Calculated properties

Formula; Space group; System; experiment; Theory; Volume per atom [A^3/atom]
ZrHfSi2O8; I-4m2; under biaxial strain of +4.5% in the (001) plane; -; DFT-PBEsol; 11.6
NbMoS4 (niobium molybdenum sulfide); P-6m2; -; -; PBE+D3(BJ); 17.9
Zn4TeSSe2; P3m1; -; -; PET-OMAD-S (machine-learned potential); 22.9
HgSnSeTe; Pmm2; under uniaxial strain of +3% in the [010] direction; -; PET-OMat-S (machine-learned potential); 30.6
Ag2S (silver sulfide); P21/m; -; Ag2S (P21/c): volume 18.95 Å³/atom (diffraction); DFT-PBEsol; 19.4
Ga2In2SeTe3; Fmm2; under biaxial strain of -2.25% in the (001) plane; -; PET-OMAD-S+D3(BJ) (machine-learned potential); 24.9
SrAlSnH; P3m1; -; -; PET-OMAD-S (machine-learned potential); 21.4
intermetallic LuCo4Sn2; P42/mnm; -; -; DFT-PBE; 16.2
TaVCN; R3m; -; -; DFT-PBEsol; 9.8
CdSbTe3; C2/m; -; -; PBE+D3(BJ); 32.7
LiAsO3; R3m; -; LiAsO3 (R-3): volume 9.48 Å³/atom (diffraction); rVV10; 14.7
CuLaTe2; R-3m; -; -; DFT-r2SCAN; 29.2
intermetallic TaMnCoAl; F-43m; -; -; SevenNet-0 (machine-learned potential); 13.3
MgHgZn3S5 (magnesium mercury zinc sulfide); R3m; -; -; SevenNet-l3i5+D3(BJ) (machine-learned potential); 21.3
Na6GeS; P-6m2; -; -; PET-OMat-S (machine-learned potential); 26.0
TiBi2AlO6 (titanium bismuth aluminum oxide); R-3; under biaxial strain of -1.2% in the (0001) plane; -; PET-OMat-S (machine-learned potential); 11.7